DFT results

When Ni4Ta3 (I4/mmm) (+1% uniaxial strain along [100]) is calculated with DFT-PBEsol, the mean atomic volume is 13.5 Å³ per atom. We ran DFT-PBEsol on AsGeNiZr (P4/nmm) (at 8 GPa) and found that its mean atomic volume is 14.9 Å³ per atom. When tantala (Ta2O5) (C2/m) (at 12 GPa) is calculated with TM, the mean atomic volume is 12.9 Å³ per atom. In the lab, Ta2O5 (Pmmm) at ambient pressure shows a volume of 12.73 Å³/atom (diffraction). When B3Ru2 (P63/mmc) (at 10 GPa) is calculated with r2SCAN-L, the mean atomic volume is 9.2 Å³ per atom. Experiment gives B3Ru2 (P63/mmc) at ambient pressure a volume of 9.36 Å³/atom (diffraction). When C4H5NO4S (P-1) (+4.5% biaxial strain in the (001) plane) is calculated with r2SCAN+rVV10, the mean atomic volume is 10.2 Å³ per atom. Experiment gives unstrained C4H5NO4S (P-1) a volume of 10.29 Å³/atom (150 K, diffraction). When boron phosphide (BP) (P63/mmc) (+1.5% biaxial strain in the (0001) plane) is calculated with GFN1-xTB (tight binding), the mean atomic volume is 17.5 Å³ per atom. When unstrained BP (F-43m) is measured, the volume is 11.77 Å³/atom (diffraction). When LiInO2 (R-3m) is calculated with optPBE-vdW, the mean atomic volume is 14.0 Å³ per atom. We ran MACE-MPA-0 (machine-learned potential) on BiCa2HfO6 (R3) (+1% uniaxial strain along [1-100]) and found that its mean atomic volume is 14.5 Å³ per atom. When Co10MoTi (R-3) is calculated with EAM (force field), the mean atomic volume is 12.0 Å³ per atom. We ran SevenNet-0 (machine-learned potential) on Co2Cu6Ni3Pt5 (P1) (P1 order with 47% unlike pairs) and found that its mean atomic volume is 12.9 Å³ per atom. When LaCu3O4 (Pm-3n) is calculated with r2SCAN+D3(BJ), the mean atomic volume is 11.7 Å³ per atom. We ran DFT-PBEsol on IrPt7 (Fm-3m) and found that its mean atomic volume is 14.9 Å³ per atom.